Calculated properties

* MgO2 in Pa-3, -2% biaxial strain in the (001) plane: evGW0@PBEsol calculated minimum direct band gap 8.141 eV [experimental value: MgO2 (Pa-3): optical gap 4.41 eV (nanostructure, UV-Vis absorption)]
* CPbSi in P-3m1, trigonal: DFT (PBEsol) cell volume per atom 20.9 Å³/atom